Simulation summary

PBEsol predicts that monoclinic C4HfMo2Zr [C2/m] has a density of states within about 0.2 eV of the Fermi level of 0.323 states/eV per atom.

PBEsol predicts that tetragonal GeSi2Sn [P-4m2] has a volume of 24.0 Å³/atom.

r2SCAN gives the (100) surface of NbMo5 [P2/m] (11.0 Å film) a surface energy of 3.29 J/m2.

PBEsol gives a substitutional phosphorus impurity at the tellurium site (site 4 of 5) in triclinic As3SbSeTe5 [P1] (1/15 substitution) a lattice constant a of 4.022 Å, a lattice constant b of 6.988 Å, a lattice constant c of 9.846 Å, a mean distance from the doped site to its 6 nearest neighbours of 2.798 Å and a change in volume per atom of -2.211 %.

PBE gives orthorhombic GaPd2Sb (100) [Pmn2_1] (film thickness 7.4 Å) (remark: doubtful: it includes the strain energy of another functional's geometry) a surface energy of 0.90 J/m2.

HSE06 gives a sheet of BP an electron affinity of 4.04 eV.

AM05 gives cubic PdPt3Sn4Ti4 [P-43m] (remark: doubtful: it includes the strain energy of another functional's geometry) a formation energy of -0.72 eV/atom.

r2SCAN gives Y2ScInN4 [I-4m2] a calculated widest gap near the Fermi level of 1.228 eV and a calculated gap between filled and empty levels of 1.228 eV.

r2SCAN predicts that Hf substituting for Zr (next to 5 C and 1 N) in Zr2CN [P4/mmm] (8.33% Hf) has a density of states within about 0.4 eV of the Fermi level of 0.235 states/eV per atom.

PBEsol predicts that tetragonal Pb4Pt (100) [P4/nbm] (film thickness 6.7 Å) has a surface energy of 0.39 J/m2.

PBE predicts that orthorhombic C5Si4Ti [Imm2] has a volume of 11.0 Å³/atom.

LDA gives Cu2Sb-type MnAlGe [P4/nmm] a density of states within about 0.2 eV of the Fermi level of 0.670 states/eV per atom, a spin polarisation near the Fermi level of -62.61 % and a largest spin moment on one atom of 1.627 μB. When MnAlGe (P4/nmm) is measured, the ordered moment is 1.4 μB (powder, for Mn, neutron diffraction).

PW91 gives a 2D slab of Ge2S3Se a calculated widest gap near the Fermi level of 0.211 eV and a calculated gap between filled and empty levels of 0.211 eV.

PET-MAD-S 1.6 (machine-learned potential) gives a substitutional arsenic impurity at the sulfur site (next to 3 Hf) in trigonal HfS2Se2Ti [P3m1] (1/8 substitution) (remark: doubtful: it includes the strain energy of another functional's geometry) a substitution energy of 2.60 eV.

PBE gives neutral hydrogen at an interstitial site in rhombohedral yttrium oxide [R-3c] (30-atom simulation cell) a largest shift of a host atom of 0.093 Å.

PBE predicts that anatase-type zirconia (001) (film thickness 8.1 Å) has a mean distance to the nearest neighbour of 2.078 Å, a distance between the film's outermost nuclei of 6.370 Å and a shortest distance between two atoms of 2.072 Å.

SevenNet-0 (machine-learned potential) gives trigonal AgIn2NiPd (11-20) [P3m1] (film thickness 8.7 Å) a surface energy of 0.76 J/m2.

WC gives neutral lithium at an interstitial site in orthorhombic Cu2O3Sr [Cmmm] (supercell size: 36 atoms, reference: pure elements) (remark: doubtful: it includes the strain energy of another functional's geometry) a formation energy of -1.71 eV.

LDA predicts that tetragonal Pb2SSe (110) [P4/mmm] (film thickness 12.2 Å) has an electron affinity of 3.73 eV.

LDA gives orthorhombic GeN4SiSn [I2_12_12_1] a volume of 11.4 Å³/atom.

PBE gives NiAs-type molybdenum mononitride [P6_3/mmc] (remark: doubtful: it includes the strain energy of another functional's geometry) a formation energy of -0.32 eV/atom. As measured, MoN (phase not stated) has a formation enthalpy of -17 kcal/mol.

LDA predicts that a sheet of MoTeSe [C2/m] (2 layers) has an electron affinity of 4.01 eV.

r2SCAN predicts that α-quartz SiO2 [P3221] has a calculated band gap of 6.46 eV. Experimentally, it has a band gap of 8.9 eV (α-quartz).

SCAN predicts that tetragonal Br5Cs2IPb2 [I4/mmm] has a formation energy of -1.51 eV/atom.